Computed values

compound	symmetry	case	measured	functional	remark	result
SnSi3C4	P-43m, no. 215	+1.6% strain along [111], no Poisson relaxation	-	r2SCAN meta-GGA	-	static permittivity 11
NbTaK6O16	C2, no. 5	-	-	DFT (PBE)	doubtful	mean electron mass 3.84 electron masses
AlGaZn3O6	R3m, no. 160	+3% strain along [0001], no Poisson relaxation	-	SevenNet-0 (machine-learned potential)	-	energy relative to the unstrained cell 8.265 meV/atom; uniaxial stress, positive in tension 7.705 GPa
Al2CS	R3m, no. 160	biaxially strained by -3% in the (0001) plane	-	MACE-MPA-0+D3(BJ) (machine-learned potential)	-	energy relative to the unstrained cell 29.46 meV/atom; mean in-plane stress, positive in tension -11.23 GPa
trigonal Se	P3221	+0.5% biaxial strain in the (0001) plane	unstrained Se (P3121): volume 27.26 Å³/atom (diffraction)	r2SCAN+D3(BJ)	-	volume 27 Å³ per atom
NiCoF4	Cmmm, no. 65	+3.6% biaxial strain in (001), no Poisson relaxation	-	DFT (PBE)	doubtful	energy relative to the unstrained cell 18.20 meV/atom
BiSnMn	Fmmm, no. 69	biaxially strained by -2.25% in the (010) plane	-	DFT (PBE)	-	density of states within about 0.2 eV of the Fermi level 0.594 states/eV per atom; spin polarisation near the Fermi level -13.56 %; largest spin moment on one atom 3.122 μB; energy relative to the unstrained cell 8.423 meV/atom; mean in-plane stress, positive in tension -2.567 GPa
ScIn5N6	P31m, no. 157	-	-	r2SCAN meta-GGA	-	bulk modulus 142 GPa
Hf2PbBaO6	P4/mmm, no. 123	-3% biaxial strain in (001), no Poisson relaxation	-	DFT (PBE)	-	calculated smallest direct gap 3.699 eV
FeMnCoO4	C2/c, no. 15	-	-	r2SCAN meta-GGA	-	net moment 0.8 μB per atom
Ni3Ru3MoTi	P4mm, no. 99	-	-	MACE-MPA-0 (machine-learned potential)	without LO-TO splitting	top optical phonon 201 cm⁻¹
CoRuNbTi	P4mm, no. 99	-	-	DFT (PBE)	-	density of states within about 0.2 eV of the Fermi level 0.724 states/eV per atom; mean Fermi velocity 2.964 10⁵ m/s; spin polarisation near the Fermi level 21.83 %; largest spin moment on one atom 1.283 μB; Drude plasma energy (mean over directions) 4.242 eV; Drude plasma energy (in the basal plane) 4.458 eV
CuSe	Fm-3m, no. 225	-	-	rVV10	doubtful: it includes the strain energy of another functional's geometry	energy relative to the P63/mmc structure 81.61 meV/atom
Al2TaTi5C4	P3m1, no. 156	biaxially strained by +1.2% in the (0001) plane	-	PET-OMat-S (machine-learned potential)	-	energy relative to the unstrained cell 4.134 meV/atom; mean in-plane stress, positive in tension 4.220 GPa
Nb5C2N3	Immm, no. 71	biaxially strained by -1.2% in the (001) plane	-	DFT (PBE)	-	longest distance from N to its first shell of neighbours 2.279 Å; strain normal to the (001) plane 1.103 %
Pt4Co3CaO12	Im-3, no. 204	-	-	r2SCAN meta-GGA	-	calculated gap between filled and empty bands at the mesh's k-points, which can be wider than the band gap (0 if under 0.1 eV) 0.20 eV